[vdW-DF-cx] TaRuAs [#216]: calculated band-gap energy = 0.67 eV
[LDA] La3YSe6 [P3m1]: volume = 27.7 A^3/atom
[TM] AlB4N5 [#82], +4.5% biaxial strain in (001), no Poisson relaxation: energy relative to the unstrained structure = 60.18 meV atom⁻¹, average in-plane stress (tensile positive) = 29.85 GPa
[r²SCAN] B3P2Sb [#44], +1.2% [100] uniaxial strain: volume = 13.6 A^3/atom
[optB88-vdW] Nb2O2IBr3 [#1], +3% strain along the [010] axis, no transverse cell relaxation: energy relative to the unstrained structure = 6.700 meV atom⁻¹, uniaxial stress σ (positive in tension) = 2.901 GPa
[LDA] CuAu-ordered CuInS2 [#115], biaxial ε_∥ = +1.5%, (110) plane: volume = 20.5 A^3/atom [experiment: unstrained CuInS2 (I-42d): volume 21.20 Å³/atom (diffraction)]
[r²SCAN] Ba8SbP3 [#38] (remark: doubtful): electronic density of states near the Fermi level (within about 0.4 eV) = 0.483 states/eV per atom
[PET-OMAD-S (machine-learned potential)] NaRbS [P42/mmc] (remark: without LO-TO splitting): ω_max(Γ) = 219 1/cm
[PBEsol+D3] CsKBrI [#160]: lowest optical phonon frequency at Γ (imaginary shown as negative) = 60.13 1/cm
[PBEsol] WRuNi2 [#139]: lowest optical phonon frequency at Γ (imaginary shown as negative) = 122.7 1/cm, e-ph resistivity at 300 K (I ∥ ab) = 37.38 μΩ cm, phonon resistivity ρ_ph parallel to c at T = 300 K = 31.03 μΩ cm, electron-phonon coupling strength λ = 0.538, electronic mean free path at T = 300 K = 3.305 nm
[TPSSh] GaSbSe4 [#112]: calculated lowest direct bandgap = 2.254 eV
[HSE06] WMo3 [#129]: calculated band-gap energy = 0.00 eV